Simulation summary

formula  symmetry  system  method  remark  result  experiment
CoCu2Al2  No. 160  -  MS2  -  net magnetic moment μ 0.28 Bohr magnetons per atom  -
Mg4N  No. 221  -  SevenNet-l3i5 (machine-learned potential)  -  volume per atom 16.6 Å3/atom  -
Zn5S2Se3  No. 119  +1.5% biaxial strain in the (100) plane  HSE06  -  calculated energy gap 2.37 eV  ZnS0.4Se0.6 (alloy, F-43m): band gap = 2.83 eV (film, optical transmittance)
BiSbTe3  R-3m  +1.5% uniaxial strain along [1-100]  PET-OMAD-S+D3(BJ) (machine-learned potential)  -  strain energy 0.594 meV/atom; σ (uniaxial, tension positive) 0.421 GPa  -
SnZnO2  No. 166  -  rev-vdW-DF2  -  volume per atom 15.4 Å3/atom  -
Fe3Ni3Se8  No. 12  -3% biaxial strain in the (001) plane  LDA  -  volume per atom 14.6 Å3/atom  -
ZrPtS4  C2/m  +1.5% biaxial strain in the (100) plane  PBE+D3(BJ)  -  lattice parameter along the a axis 12.49 Å; b 3.643 Å; c 5.939 Å; volumetric mass density 5.615 g/cc; average nearest-neighbour interatomic distance 2.454 Å; shortest S nearest-neighbour distance 2.432 Å  -
ZnCd2F2Br4  No. 123  -  PBEsol  -  electron effective mass m* 0.26 mₑ  -
Pt2Ga3  No. 164  -  TPSS  -  electronic DOS in a window of about ±0.2 eV centered on the Fermi energy 0.231 states/eV per atom  -
CdZnF4  -  ultrathin sheet  PBEsol  -  electron effective mass m* 0.56 mₑ  -
La2HfGeO7  No. 8  at 5 GPa  MACE-MPA-0 (machine-learned potential)  -  volume per atom 13.2 Å3/atom  -
SnSi7C8  No. 156  -  r²SCAN  -  calculated energy gap 0.91 eV  -
GeSi9  Cm  at 3 GPa  HSE06@PBE  -  calculated energy gap 1.06 eV  -
Cd2SSe  No. 26  Pmc21 order with 67% unlike pairs  Stillinger-Weber (force field)  -  volume per atom 26.2 Å3/atom  -
In5GaP6  No. 157  -  PET-OMAD-S (machine-learned potential)  without LO-TO splitting  ω_max(Γ) 342 cm⁻¹  -
RbKH4N2  No. 6  -  PBEsol  -  electron effective mass m* 0.40 mₑ  -
SnSSe  No. 160  -  LDA  -  electronic DOS in a window of about ±0.2 eV centered on the Fermi energy 0.326 states/eV per atom; average Fermi velocity 6.494 10⁵ m/s  -
PbSiP2  No. 156  -  LDA  doubtful: it includes the strain energy of another functional's geometry  ΔH_f 0.08 eV per atom  -
HfSiS  No. 129  -  PBEsol  -  lattice parameter along the a axis 3.495 Å; c 7.935 Å; volumetric mass density 8.179 g/cc; average nearest-neighbour interatomic distance 2.572 Å  a = 3.52, c = 8 Å (tetragonal PbFCl type)
PbZnS2  No. 160  -  rev-vdW-DF2  -  directionally averaged hole effective mass (harmonic mean) 0.599 mₑ  -
NiFe  No. 166  -  LDA  -  electronic DOS in a window of about ±0.2 eV centered on the Fermi energy 1.464 states/eV per atom; average Fermi velocity 2.374 10⁵ m/s; spin polarization P close to the Fermi level -9.39 %; maximum site-projected spin moment 2.037 Bohr magnetons  NiFe (alloy, Fm-3m): ordered moment = 2.6 μB (for Fe, neutron diffuse scattering)
Ti2WNbRu4  No. 47  -  PET-MAD-S 1.6 (machine-learned potential)  without LO-TO splitting  ω_max(Γ) 338 cm⁻¹  -
Li2AgSn2  No. 141  -  PBEsol  -  calculated energy gap 0.00 eV  -
CaPbTi2O6  No. 107  -  PBE  -  directionally averaged hole effective mass (harmonic mean) 0.809 mₑ  -